DFT results

At the SevenNet-l3i5 (machine-learned potential) level, O-site Cl (ClO) (site 3 of 4) in Ir₃CaSrO₈ (No. 160) (1-in-16 replacement) shows a substitution energy E_sub of 2.0 eV.

According to DFT (PBEsol), Cu3Au-type AuAg₃ has a lattice parameter along the a axis of 4.057 angstrom, a density ρ of 12.95 g/cm^3, a ⟨d_NN⟩ of 2.868 angstrom and a min. internuclear distance of 2.868 angstrom.

According to DFT (PBEsol), a (112̄0)-oriented beta-sodium disulfide surface (film thickness 4.5 Å) has an EA of 2.0 eV.

According to DFT (PBE), a neutral Hf vacancy (6-fold site) in Hf3N4 (Fd-3m) (28-atom cell) (remark: doubtful) has a computed widest band gap in the vicinity of the Fermi level of 0.923 eV. In the lab, undoped Hf3N4 (cubic Th3P4 type, I-43d) shows a band gap of 1.8 eV (nearly direct; spectroscopy combined with theory, soft X-ray spectroscopy).

According to DFT (PBEsol), a neutral Nb vacancy (VNb) (site 1 of 2) in Nb₂Ta₃TiN₆ (No. 6) (24-atom simulation cell) (remark: doubtful: the average over energy may be far from the value at the Fermi level itself, and can even change the other way) has a DOS within ~0.4 eV of E_F of 0.314 states/eV per atom.

According to DFT (PBEsol), O-site N (NO) (site 3 of 4) in LaB₂O₄Cl (No. 2) (1-in-16 replacement) has a total spin magnetic moment of the cell of 0.999 μB and a highest spin moment of any atom of 0.543 μB.

At the SevenNet-l3i5+D3(BJ) (machine-learned potential) level, GeSiO₄ (No. 65) shows an atomic volume of 9 A^3/atom.

At the SevenNet-l3i5 (machine-learned potential) level, a neutral O vacancy in KYOS (Pmm2) (32-atom cell, from the pure elements) shows an energy of formation of 5.7 eV.

According to DFT (PBE), a neutral Sn vacancy in SnGe (F-43m) (32-atom cell) has a DOS within ~0.4 eV of E_F of 0.307 states/eV per atom.

According to r2SCAN meta-GGA, Ti2VW3N6 (Imm2) (remark: doubtful) has a DOS within ~0.4 eV of E_F of 0.202 states/eV per atom.

According to WC, InAlO₃ (No. 161) has an effective mass of electrons of 0.27 m_0.

According to MACE-MPA-0 (machine-learned potential), a neutral N vacancy (VN) (site 3 of 3) in Sc₃Y₂N₅ (No. 12) (30-site supercell, all Δμ = 0 relative to the elemental phases) has an energy of formation of 2.8 eV.

At the PBE+D3(BJ) level, a neutral Nb vacancy (VNb) in WNbS₄ (No. 59) (24-atom simulation cell) shows an average outward relaxation of the first-neighbor shell around the defect of 0.027 angstrom and a largest host-atom relaxation distance of 0.086 angstrom.

According to PW91, a neutral Si self-interstitial (Siᵢ) in Al₈C₃Si₃ (No. 1) (28-atom simulation cell) has a DOS within ~0.4 eV of E_F of 0.242 states/eV per atom.

According to DFT (PBE), VTiC₂ (No. 166) has a lattice parameter along the a axis of 3.000 angstrom and a unit cell dimension c of 14.74 angstrom.

At the DFT (PBEsol) level, monoclinic hafnia shows a lattice parameter along the a axis of 5.077 angstrom, a lattice parameter b of 5.157 angstrom, a unit cell dimension c of 5.245 angstrom, a density ρ of 10.33 g/cm^3, a ⟨d_NN⟩ of 2.065 angstrom and a β (conventional cell) of 99.65 degrees. Experiment gives HfO2 (P21/c) a = 5.116, b = 5.172, c = 5.295 Å (on the paper's own axes) and a density of 10050 kg/m³ (monoclinic).

At the SCAN level, Zr3MoC4 (C2/m) (remark: doubtful: it includes the strain energy of another functional's geometry) shows a heat of formation of -0.8 eV atom⁻¹.

According to PW91, the (111) surface of LaB6 (Pm-3m) (7.2 Å film) (remark: doubtful) has a DOS within ~0.2 eV of E_F of 0.105 states/eV per atom.

According to DFT (PBEsol), rock-salt tin monoselenide (No. 225) (remark: doubtful: the result may have an error that comes from the set-up or the analysis) has a modulus of rigidity (Hill average) of 31.15 GPa, a modulus of elasticity (Hill average) of 79.46 GPa, a VRH Poisson's ratio of 0.275, a longitudinal sound speed in the polycrystalline material of 4.000 km/s, a transverse acoustic velocity v_T in polycrystalline form of 2.227 km/s and a Debye temperature Θ_D from the average sound velocity of 248.8 K. As measured, SnSe (Pnma) has a longitudinal speed of sound of 2730 m/s (ultrasonic pulse echo) and a transverse speed of sound of 1250 m/s, or 1.25 km/s (ultrasonic pulse echo). As measured, SnSe (phase not stated) has a Debye temperature of 210 K (80 K). As measured, SnSe (α, Pnma) has a shear modulus of 16 GPa, a Young's modulus of 39 GPa and a Poisson's ratio of 0.22.

At the r2SCAN meta-GGA level, a neutral Si self-interstitial (Siᵢ) in ZnCdSi₂O₆ (No. 146) (40-site supercell, all Δμ = 0 relative to the elemental phases) (remark: doubtful: it includes the strain energy of another functional's geometry) shows an energy of formation of 6.7 eV.

According to PW91, aluminum antimonide (AlSb) has a computed direct band gap of 1.408 eV. Experimentally, it has a smallest direct gap of 2.3 eV.

According to PBE+D3(BJ), an atomically thin sheet of GaInSe₂ (No. 156) (2-layer slab) has a cleavage energy of 0.3 J m-2.

According to DFT (PBEsol), Al-site Cd (CdAl) (site 2 of 2) in Zr₂Al₄C₅ (No. 166) (doped with 8.33% cadmium) has a DOS within ~0.4 eV of E_F of 0.189 states/eV per atom.

At the DFT-LDA level, Sb substituting for Te in Mo2S3Te (P3m1) (1 in 4) (remark: doubtful: it includes the strain energy of another functional's geometry) shows a substitution energy E_sub of 0.8 eV.